First-principles data

Within DFT-PBEsol, CuAl (R-3m) is found to have a density of 5.642 g/cm³, a mean distance to the nearest neighbour of 2.582 Å, a lattice constant a of 2.748 Å, a lattice constant c of 12.22 Å and a mean distance from the Al site to its 12 nearest neighbours of 2.665 Å. In the lab, CuAl (body-centered orthorhombic) shows a density of 5.13 g/cm³. zircon-type lutetium vanadate (pressure: 6 GPa) was studied in DFT-PBEsol (remark: without LO-TO splitting), where its highest zone-center phonon equals 939 cm⁻¹. As measured, LuVO4 (I41/amd) at ambient pressure has a highest zone-centre phonon of 900 cm⁻¹ (single crystal, polarized micro-Raman spectroscopy). strontium diboride (SrB2) (P6/mmm) was studied in DFT-r2SCAN, where its formation energy equals 0.12 eV per atom. Within DFT-PBE, delafossite silver indium oxide (R-3m) (biaxially strained by +0.5% in the (0001) plane) is found to have a volume of 15.5 Å³ per atom. Measurements on unstrained AgInO2 (R-3m) find a volume of 14.63 Å³/atom (diffraction).